Computed values

SevenNet-l3i5 (machine-learned potential) predicts that hexagonal HfNiC (space group P-62m, hexagonal) has an average volume per atom of 11.4 A^3/atom.
r2SCAN-L gives monoclinic Mg3Zr2TiN6 (space group C2/m, monoclinic) an average volume per atom of 10.9 A^3/atom.
r2SCAN predicts that ceria (CeO2) (space group Fm-3m, cubic) has an average volume per atom of 13.4 A^3/atom. Experiment gives it a volume of 13.20 Å³/atom (diffraction).
PBEsol gives Y6BiO12 (space group R-3) (-2.4% uniaxial strain along [0001]) an average volume per atom of 13.6 A^3/atom.
SevenNet-l3i5 (machine-learned potential) gives monoclinic LuNbSe4 (space group C2/c, monoclinic) an average volume per atom of 24.5 A^3/atom.
r2SCAN gives cubic Cs2NaRhF6 (space group Fm-3m, cubic) ((001)-plane biaxial strain: +1.5%) an average volume per atom of 16.9 A^3/atom.
optB88-vdW gives monoclinic ScBS3 (space group C2/m, monoclinic) an average volume per atom of 16.5 A^3/atom.
r2SCAN gives trigonal Ba3SrNb2O9 (space group P-3m1, trigonal) (+1% [11-20] uniaxial strain) an average volume per atom of 15.7 A^3/atom. In the lab, unstrained Ba3SrNb2O9 (P63/mmc) shows a volume of 16.33 Å³/atom (diffraction).
HISS predicts that monoclinic AgAl3 (space group C2/c, monoclinic) has an average volume per atom of 16.6 A^3/atom.
AM05 gives tetragonal RbAgGe2 (space group P4/mmm, tetragonal) an average volume per atom of 49.1 A^3/atom.
vdW-DF2 predicts that monoclinic Li2CS3 (space group P2_1/m, monoclinic) has an average volume per atom of 20.7 A^3/atom.
SevenNet-0 (machine-learned potential) predicts that monoclinic RuCuAl2 (space group Cm, monoclinic) (remark: doubtful: it relaxed to a cell whose proportions differ from the given one's by over 8%) has an average volume per atom of 13.6 A^3/atom.
WC predicts that cubic RhSn2 (space group Fm-3m, cubic) ((001)-plane biaxial strain: +1%) has an average volume per atom of 21.4 A^3/atom. Experiment gives unstrained RhSn2 (I4/mcm) a volume of 19.25 Å³/atom (diffraction).
PET-OMAD-S (machine-learned potential) gives TiO2(B) (space group C2/m, monoclinic) (+0.5% [001] uniaxial strain) an average volume per atom of 11.8 A^3/atom. When unstrained TiO2 (P42/mnm) is measured, the volume is 10.41 Å³/atom (diffraction).
PBEsol gives cubic V6IrGa (space group Pm-3, cubic) an average volume per atom of 13.2 A^3/atom.
r2SCAN gives L10 IrMn (+1.5% [001] uniaxial strain) an average volume per atom of 13.7 A^3/atom. In experiments on unstrained IrMn (P4/mmm), the volume is 13.53 Å³/atom (diffraction).